Simulation summary

| Formula | Symmetry | System | Theory | Remark | Result | observed |
|---|---|---|---|---|---|---|
| AlBaHSn | - | (11-20) slab, film thickness ~11 Å, plane indexed on the ordered lattice, I replacing the outermost H atoms | DFT-LDA | - | electron affinity 4.1 eV | - |
| InWO4F | C2/m | neutral O vacancy (site 1 of 3), 42-atom cell | DD-r2SCANH | - | calculated widest gap near the Fermi level 6.185 eV; calculated gap between filled and empty levels 6.185 eV | - |
| HfSb2Sr | R-3m, no. 166 | (11-20) face, 8.4 Å thick film | DFT (PBEsol) | - | electron affinity 3.7 eV | - |
| rock-salt ScSe | Fm-3m | (110) surface, 15.3 Å film | DFT-LDA | doubtful: it includes the strain energy of another functional's geometry | surface energy 1.1 J/m² | - |
| N2OSnTi4 | P-6m2, no. 187 | (11-20) face, 6.1 Å thick film | DFT (PBEsol) | - | work function 3.6 eV | - |
| In4O12Sn3 | P1, no. 1 | - | r2SCAN+rVV10 | doubtful: it includes the strain energy of another functional's geometry | energy of formation -1.9 eV per atom | - |
| Al3Ga2InSb6 | Pm, no. 6 | - | DFT (PBEsol) | - | calculated widest gap near the Fermi level 0.562 eV; calculated gap between filled and empty levels 0.562 eV | - |
| zinc-blende BeS | F-43m | Bi substituting for Be, 1 in 16 | PBEsol+D3 | doubtful: the moment doesn't fit the electron count, so bands are partly filled on this k-mesh | net spin moment of the cell 0.778 μB; largest spin moment on one atom 0.115 μB | - |
| Mg2CdZnSe4 | I-42m | (100) surface, 5.9 Å film | r2SCAN meta-GGA | - | electron affinity 5.0 eV | - |
| AsSbSr2Zn | Cmc2_1, no. 36 | - | WC | - | hole mass (harmonic mean over directions) 0.169 m_e | - |
| NiScTi | Pnma, no. 62 | (001) face, 3.7 Å thick film | r2SCAN meta-GGA | - | mean distance to the nearest neighbour 2.307 Å; distance between the film's outermost nuclei 2.050 Å; shortest distance between two atoms 2.235 Å | - |
| LaNiS3Sc | P2_1/m, no. 11 | (010) face, 5.6 Å thick film | HLE16 | - | electron affinity 4.8 eV | - |
| Ba2O8Zr3 | C2/m, no. 12 | (110) face, 11.5 Å thick film | SG4 | doubtful: it includes the strain energy of another functional's geometry | surface energy 0.8 J/m² | - |
| PtPdSi2 | P21/m | - | r2SCAN meta-GGA | - | lattice constant a 5.580 Å; lattice constant b 3.560 Å; lattice constant c 6.024 Å; density 9.927 g/cm³; mean distance to the nearest neighbour 2.427 Å; β of the conventional cell 90.19 ° | - |
| AgSScSe2Sr | Cmcm, no. 63 | (110) face, 7.7 Å thick film | r2SCAN+D3(BJ)-ATM | - | surface energy 0.7 J/m² | - |
| AgNbZr2 | - | (110) slab, ca. 7 Å thick, outermost silver exchanged for lithium | HSE06 hybrid DFT | - | work function 4.1 eV | - |
| Heusler Co2SiTi | - | - | vdW-DF2 | - | net moment 0.5 μB per atom | saturation moment per atom 0.49 μB (L2_1 Heusler, 5 K, SQUID magnetometry) |
| KTe2Zr | R3m, no. 160 | (11-20) face, 4.1 Å thick film | r2SCAN meta-GGA | doubtful: the cell's symmetry or starting geometry may have kept it from a lower structure | surface energy 0.3 J/m² | - |
| Zr2Rh12AlGa | I4/mmm | - | PET-OMAD-S (machine-learned potential) | - | bulk modulus 222 GPa | - |
| tin monosulfide (SnS) | P2_12_12_1, no. 19 | (001) face, 13.9 Å thick film | HISS | doubtful: the cells may differ in a second way, such as a distortion that only some of them made, so their differences needn't come from the stated change | ionization potential 5.2 eV | SnS (Pnma): ionisation energy 4.71 eV (single crystal, 300 K, XPS) |
| Al4BaSe7 | Pc, no. 7 | neutral selenium monovacancy (V_Se) (site 4 of 7), 24-atom host supercell | HSE06 hybrid DFT | - | calculated widest gap near the Fermi level 2.806 eV; calculated gap between filled and empty levels 2.806 eV | - |
| Ca2Mg5Y | I4/mmm, no. 139 | (100) face, 8.0 Å thick film | r2SCAN+D3(BJ)-ATM | - | surface energy 0.8 J/m² | - |
| wurtzite zinc oxide | - | sodium replacing zinc (Na_Zn), on 1 of 18 sublattice sites | DD-r2SCANH | - | calculated gap between filled and empty levels 0.000 eV | - |
| NiAs-type magnesium telluride | - | - | DFT (PBEsol) | - | volume 26 Å³ per atom | MgTe (P63mc): volume 32.42 Å³/atom (diffraction) |